Crystal & Symmetry & Method & Remark & Result & experimental value \\
\hline
TiCaGeO5 & Cc & r2SCAN & - & calculated direct gap Eg^dir 3.44 eV & - \\
scheelite-type hafnium orthosilicate & - & HSE06 & - & calculated direct gap Eg^dir 6.89 eV & - \\
Pd3Cs2Se4 & Fmmm & HSE06 & - & calculated direct gap Eg^dir 2.08 eV & - \\
WNbLiO6 & R3 & HSE06 & - & calculated direct gap Eg^dir 4.50 eV & - \\
PbSrSeS & R3m & HSE06 & - & calculated direct gap Eg^dir 2.27 eV; bandgap calculated with spin–orbit coupling (SOC) 1.83 eV & - \\
CaBaSi & P4/nmm & HSE06 & - & calculated direct gap Eg^dir 0.46 eV & - \\
KBiC2O6 & C2/c & HSE06 & - & calculated direct gap Eg^dir 5.64 eV; bandgap calculated with spin–orbit coupling (SOC) 4.73 eV; D_calc 4.18 g/cc; signed distance to the hull of all other phases (positive above) -26 meV/atom & - \\
ZrNa2Cs2Te4 & C222 & HSE06 & - & calculated direct gap Eg^dir 2.51 eV & - \\
CdBiO2I & Cmc2_1 & r2SCAN+rVV10 & - & calculated direct gap Eg^dir 2.90 eV & CdBiO2I (alloy, I4/mmm): band gap = 2.52 eV (nanostructure, optical absorption edge) \\
TiNa4S4 & Pnma & HSE06 & - & calculated direct gap Eg^dir 3.68 eV & - \\
ordered In2Te0.5Se2.5 & P1 & HSE06 & - & calculated direct gap Eg^dir 1.51 eV & - \\
In2Ba3O5F2 & I4/mmm & HSE06 & - & calculated direct gap Eg^dir 4.31 eV; D_calc 6.29 g/cc; signed distance to the hull of all other phases (positive above) 16 meV/atom & - \\
antifluorite potassium monoxide & Fm-3m & HSE06 & - & calculated direct gap Eg^dir 3.78 eV & - \\
clinopyroxene ZnSiO3 & C2/c & HSE06 & - & calculated direct gap Eg^dir 5.71 eV & - \\
tungsten oxytribromide & C2 & r2SCANh & - & calculated direct gap Eg^dir 1.38 eV; D_calc 5.41 g/cc & WOBr3 (phase not stated): density = 5.87 g/cm³ \\
potassium tantalum oxide & Pm-3m & HSE06 & - & calculated direct gap Eg^dir 4.25 eV & smallest direct gap = 4.15 eV (295 K, spectroscopic ellipsometry) \\
TaHSe2 & R3m & HSE06 & - & calculated direct gap Eg^dir 2.63 eV; bandgap calculated with spin–orbit coupling (SOC) 2.09 eV & - \\
InHSe2 & Cmc21 & HSE06 & - & calculated direct gap Eg^dir 1.94 eV & - \\
lead selenate & P2_1/c & HSE06 & - & calculated direct gap Eg^dir 5.07 eV & band gap = 4.3 eV (powder, diffuse reflectance) \\
ZnNdSbO & P4/nmm & HSE06 & 4f levels left out & calculated direct gap Eg^dir 0.86 eV & - \\
calcium imide & R3m & HSE06 & - & calculated direct gap Eg^dir 3.98 eV & - \\
Na4TiSe4 & Pnma & HSE06 & - & calculated direct gap Eg^dir 3.13 eV & - \\
Cs2BrCl5 & P21/m & r2SCAN+rVV10 & - & calculated direct gap Eg^dir 2.81 eV & - \\
PbBaS2 & Pm & r2SCAN+rVV10 & - & calculated direct gap Eg^dir 1.44 eV & - \\